DFT results

| formula | space group | case | method | remark | result | measured |
|---|---|---|---|---|---|---|
| tetragonal BFe2Ni | I-4 | +0.5% uniaxial strain along [001] | GGA-PBEsol | - | volume 9.2 Å³ per atom | - |
| La3YAu4Si4 | C2/m | - | BEEF-vdW | - | density of states within about 0.4 eV of the Fermi level 0.517 states/eV per atom | - |
| monoclinic Ca3Pb10Sr3 | C2 | - | PET-OMat-S (machine-learned potential) | without LO-TO splitting | highest zone-center phonon 136 cm⁻¹ | - |
| Gd3Pb7 | Cmmm | - | HSE | - | formation energy -0.43 eV per atom | - |
| tetragonal IrSi2V5 | P-4m2 | - | PET-OMat-S (machine-learned potential) | - | shear modulus (Hill average) 114.9 GPa; Young's modulus (Hill average) 291.3 GPa; elastic constant C11 346.4 GPa; elastic constant C12 164.1 GPa; elastic constant C13 97.94 GPa; elastic constant C33 465.9 GPa | - |
| monoclinic CaHfNa2Te4 | P2/m | - | HSE | - | calculated band gap 0.90 eV | - |
| orthorhombic Pb3SSeTe | Imm2 | - | GW (G₀W₀@r2SCAN) | - | calculated band gap 0.78 eV | - |
| rhombohedral Ba2LaO6Ru | R-3 | - | GW (G₀W₀@r2SCAN) | - | calculated band gap 1.87 eV | - |
| tetragonal S2Se2SnZr | P-4 | +0.8% biaxial strain in the (110) plane | r²SCAN | doubtful | hole mass (harmonic mean over directions) 1.579 m_e | - |
| orthorhombic C2Cl4N3P | Cmcm | +1.5% biaxial strain in the (010) plane, other dimensions held | HISS | - | calculated band gap 5.50 eV | - |
| orthorhombic TeV | Cmcm | -1.2% uniaxial strain along [100] | GGA-PBEsol | - | energy relative to the unstrained cell 0.993 meV/atom; uniaxial stress, positive in tension -1.239 GPa | - |
| monoclinic Ir5Ni2Pt3 | Cm | Cm order with 52% unlike pairs | PET-OMat-S (machine-learned potential) | - | volume 14.2 Å³ per atom | - |
| WOs2Ni | P4/mmm | on the lattice of WFe2Ni | r²SCAN | - | density of states within about 0.2 eV of the Fermi level 0.396 states/eV per atom; mean Fermi velocity 6.914 10⁵ m/s; largest spin moment on one atom 0.000 μB | - |
| CeNi | Cmcm | +0.5% uniaxial strain along [010] | GGA-PBEsol | - | density of states within about 0.2 eV of the Fermi level 2.178 states/eV per atom; mean Fermi velocity 1.642 10⁵ m/s; energy relative to the unstrained cell 0.020 meV/atom; uniaxial stress, positive in tension 0.148 GPa | - |
| Cu3AuZn | C2/c | - | GGA-PBEsol | - | volume 12.9 Å³ per atom | - |
| tetragonal AgCu2InSe4Ti | P-42m | - | HSE | - | lattice constant a 5.997 Å; lattice constant c 6.511 Å; density 5.060 g/cm³; mean distance to the nearest neighbour 2.517 Å | - |
| tetragonal AlCoIrMn | P4/nmm | +1.6% uniaxial strain along [001] | PET-OMat-S (machine-learned potential) | - | volume 13.0 Å³ per atom | - |
| tetragonal Bi2Ni2Ra | I4/mmm | - | GGA-PBEsol | - | density 10.15 g/cm³; mean distance to the nearest neighbour 2.819 Å; lattice constant a 4.662 Å; lattice constant c 11.46 Å; mean distance from the Ni site to its 4 nearest neighbours 2.601 Å | - |
| tetragonal Ag2GeLaSb | P4/nmm | - | GGA-PBEsol | - | density of states within about 0.2 eV of the Fermi level 0.155 states/eV per atom | - |
| Cr2VNb2N5 | P1 | Cm order | GGA-PBEsol | - | magnetic moment 0.49 μB per atom | - |
| cubic AgHgLa2 | Fm-3m | - | PET-OMAD-S (machine-learned potential) | - | longitudinal speed of sound in a polycrystal 2.679 km/s; transverse speed of sound in a polycrystal 0.822 km/s; elastic Debye temperature 92.33 K | - |
| monoclinic GdO4Y | Cm | on the lattice of LuYO4 | TM | - | magnetic moment 1.17 μB per atom | - |
| tetragonal GeSn4Te5 | I4/mmm | +3% uniaxial strain along [001] | r²SCAN | - | volume 32.2 Å³ per atom | - |
| tetragonal GaKTe2 | I-42d | - | DFT-LDA | - | formation energy -0.64 eV per atom | - |
| rhombohedral AsF6In | R-3 | - | RPA@r2SCAN | - | formation energy -2.23 eV per atom | - |
| triclinic C12H12N2Te2 | P-1 | - | RS-DDH | - | calculated smallest direct gap 3.196 eV | - |
| tetragonal FeNi2Ta | P4/mmm | - | r2SCAN+SOC | - | calculated band gap 0.00 eV | - |
| alpha-MoNiO4 | C2/m | +1.6% biaxial strain in the (001) plane | HSE | - | hole mass (harmonic mean over directions) 1.363 m_e; largest spin moment on one atom 1.751 μB; energy relative to the unstrained cell 3.647 meV/atom; mean in-plane stress, positive in tension 2.881 GPa | unstrained MoNiO4 (C2/m): ordered moment = 1.62 μB (for Ni, 1.5 K, neutron powder diffraction) |
| Rb2CuCrCl6 | P-3m1 | spins up-up-down | DFT-LDA | - | magnetic moment 0.10 μB per atom | - |
| monoclinic BiS2 | C2/m | - | r2SCAN+rVV10 | - | calculated band gap 1.24 eV | BiS2 (monoclinic high-pressure phase, C2/m): band gap = 1.1 eV (powder, UV-Vis-NIR spectroscopy) |
| rhombohedral Au6Ni | R-3m | - | r²SCAN | - | density 17.62 g/cm³; lattice constant a 4.549 Å | - |
| monoclinic AlLaSeTe | Pm | -2.25% uniaxial strain along [010] | HSE | - | volume 26.8 Å³ per atom | - |